| Compound | Space group | Case | Functional | V/N [Å^3/atom] | experiment |
|---|---|---|---|---|---|
| rhombohedral Mg2SnHg2Te5 | R3m, #160 | - | MACE-MPA-0 (machine-learned potential) | 29.1 | - |
| Pd4CdAg2 | Immm | - | DFT-PBEsol | 15.6 | - |
| rhombohedral Y2AsTe | R-3m, #166 | - | DFT-r2SCAN | 27.0 | - |
| chalcopyrite cadmium silicon arsenide | - | under uniaxial strain of -2% in the [001] direction | DFT-PBEsol | 23.6 | - |
| monoclinic MgRh6Pt | C2/m, #12 | at 5 gigapascals | DFT-PBEsol | 13.6 | - |
| monoclinic SrCaLa2Ag2S6 | Pm, #6 | - | MACE-MPA-0 (machine-learned potential) | 24.8 | - |
| rhombohedral BaAg2Ga | R-3m, #166 | - | DFT-r2SCAN | 26.5 | - |
| trigonal Zr3SSe3Te2 | P3m1, #156 | biaxially strained by +2.4% in the (0001) plane | vdW-DF-cx | 26.6 | - |
| hexagonal niobium monosulfide (NbS) | P-6m2, #187 | biaxially strained by -2% in the (10-10) plane | r2SCAN+rVV10+SOC | 15.2 | unstrained NbS (P-6m2): volume = 15.55 Å³/atom (diffraction) |
| cubic tetramanganese nitride (Mn4N) | Pm-3m, #221 | biaxially strained by -1.5% in the (110) plane | SevenNet-l3i5 (machine-learned potential) | 10.3 | unstrained Mn4N (Pm-3m): volume = 11.57 Å³/atom (diffraction) |
| monoclinic LiSeAsS | Cm, #8 | biaxially strained by -0.5% in the (100) plane | DFT-PBEsol | 19.5 | - |
| Hg4ZnSe4Te | Imm2 | +1% biaxial strain in the (001) plane | SevenNet-l3i5 (machine-learned potential) | 30.7 | - |